First-principles data

- α-quartz SiO2 (P3_221, no. 154), ε_biax = -0.75% in the (11-20) plane: Tersoff (force field) cell volume per atom 13.6 A^3/atom; vs measured: unstrained SiO2 (P3221): volume = 12.58 Å³/atom (298 K, diffraction)